Bi2GaAlSb4 (I-42m) by LDA -> N(E) within ~0.4 eV of E_F 0.393 states/eV per atom, highest Γ-point phonon frequency of the simulation cell 276.5 1/cm
NbWS2Se2, Se-site As (As_{Se}) (next to 2 Nb and 1 W) in a sheet, 25% As-doped, at an in-plane biaxial strain of +1.6% by PBE -> thickness d from the bottommost to the topmost atom 3.411 Å, ⟨d_NN⟩ (dopant site, 3-fold coordination) 2.619 Å, ΔA_atom/A_atom 0.000 %
BiSbSe3 (R3m) by r²SCAN+rVV10 (remark: doubtful: the gap is so narrow that the bands may be crossed or inverted) -> calculated minimum direct band gap 0.122 eV
ordered WS1.75Se0.25 (P3m1), Se-site As (As_{Se}), site fraction 1/4 by PET-OMAD-S+D3(BJ) (machine-learned potential) -> substitution energy E_sub 1.03 eV
rutile TiO2 (P42/mnm), (100) surface, 7.0 Å film by WC (remark: doubtful: it includes the strain energy of another functional's geometry) -> surface formation energy 0.98 J m⁻² [experiment: TiO2 (rutile, P42/mnm): mean surface energy = 2.2 J/m² (surface enthalpy)]
aluminum tantalate (AlTaO4) (I-4m2), (100) face, thickness t = 3.8 Å by LDA -> electron affinity (EA) 3.85 eV
WRuO4 (Cmmm) by PBEsol -> length of lattice vector a 6.763 Å, lattice parameter b 6.843 Å, cell length c 2.786 Å, density 8.988 g cm⁻³, mean NN distance 1.959 Å, shortest interatomic contact 1.927 Å
Mg4ZnS5 (C2/m), neutral Mg vacancy (site 1 of 2), 30-atom cell, from the pure elements by rSCAN (remark: doubtful: it includes the strain energy of another functional's geometry) -> formation energy E_f 5.74 eV
gray As (R-3m), sheet, 2 layers by LDA -> cleavage energy 0.64 J m⁻²
indium bismuthide (InBi) (P63/mmc) by PBE -> N(E) within ~0.4 eV of E_F 0.624 states/eV per atom
Cu2GaAlO4 (P-3m1) by SevenNet-l3i5 (machine-learned potential) (remark: without LO-TO splitting) -> highest optical phonon frequency at Γ 760 1/cm
FeNiB2(010) slab (Pmn21), thickness t = 10.2 Å by PBEsol (remark: doubtful) -> work function φ 4.51 eV
Au3In (Pmmn), (100) surface, 4.7 Å film by LDA -> work function φ 5.02 eV
copper chromium disulfide (CuCrS2) (R3m), (11-20) face, thickness t = 6.9 Å by PBEsol -> work function φ 4.83 eV
Al8AsP3Bi4 (R3m) by PBE -> density 4.715 g cm⁻³, mean NN distance 2.502 Å, length of lattice vector a 8.444 Å, cell length c 20.87 Å, average distance between As and its 4 nearest neighbours 2.548 Å, average distance between P and its 4 nearest neighbours 2.485 Å
Ta2WMoN4 (P-6m2), neutral Mo vacancy defect (Vac_{Mo}), cell size N_atoms = 32 by LDA -> N(E) within ~0.4 eV of E_F 0.368 states/eV per atom
I-copper tungsten sulfide, 2D sheet, 2-layer slab by HSE03 -> ionisation energy 6.30 eV
Ni3In2Sb2(010) slab (Cm), thickness t = 4.1 Å by LDA -> N(E) within ~0.2 eV of E_F 0.670 states/eV per atom
NbWMo2Se8 (Pmm2), neutral Mo vacancy (site 2 of 2), 24-atom cell by r²SCAN+D3(BJ) -> N(E) within ~0.4 eV of E_F 0.586 states/eV per atom
NbMoCN (P63mc), C-site P (P_{C}), site fraction 1/8 by PBEsol -> N(E) within ~0.4 eV of E_F 0.294 states/eV per atom
ordered Ge0.25Si0.75O2 (Cmmm), neutral O vacancy defect (Vac_{O}) (site 2 of 3), cell size N_atoms = 24 by HSE06@PBE -> calculated largest spacing between adjacent energy levels near the Fermi level 4.255 eV, calculated energy gap between occupied and unoccupied states 4.255 eV
Pt2GeSi (Pmma), (100) surface, 4.9 Å film by PET-OMat-S (machine-learned potential) -> surface formation energy 0.50 J m⁻²
K2Sn2CTe (P3m1) by PET-OMat-S (machine-learned potential) -> Hill-averaged shear modulus G_H 14.66 GPa, Hill-averaged Young's modulus 35.96 GPa, C11 51.17 GPa, C12 8.68 GPa, C13 8.39 GPa, C33 44.03 GPa
Hf2VCN2(010) slab (Imm2), thickness t = 6.6 Å by PET-OMat-S (machine-learned potential) -> surface formation energy 1.20 J m⁻²
BN (F-43m), (110) surface, 9.0 Å film by non-SCC DFTB+LJ (tight binding) -> calculated minimum direct band gap 4.690 eV [experiment: BN (hexagonal (h-BN), P63/mmc): smallest direct gap = 6.4 eV (film, 300 K, photocurrent spectroscopy)]
α-quartz-type GaAsO4 (P3121) by PBEsol -> highest Γ-point phonon frequency of the simulation cell 921.7 1/cm
ordered PbSe0.2Te0.8(11-20) slab (R-3m), thickness t = 4.5 Å by r²SCAN+rVV10 -> ionisation energy 4.85 eV
Mg4CoO5 (R-3m) by PBE -> N(E) within ~0.4 eV of E_F 0.232 states/eV per atom, spin polarization around the Fermi energy -99.48 %, highest spin magnetic moment among all atomic sites 2.550 μ_B
Na2AlGaF8 (Amm2) by PET-MAD-S 1.6 (machine-learned potential) -> highest Γ-point phonon frequency of the simulation cell 671.0 1/cm
lutetium oxide (Lu2O3) (P-3m1), (0001) face, thickness t = 5.6 Å by HSE06@PBE -> calculated E_g 5.48 eV [experiment: bulk Lu2O3 (cubic, Ia-3): band gap = 5.8 eV]
M'-YTaO4 (P2/c), (010) surface, 11.1 Å film by LDA (remark: doubtful: it includes the strain energy of another functional's geometry) -> surface formation energy 1.04 J m⁻²
W3MoS8 (Pmm2), neutral W vacancy (site 3 of 3), 24-atom cell, from the pure elements by MACE-MPA-0+D3(BJ) (machine-learned potential) -> formation energy E_f 5.20 eV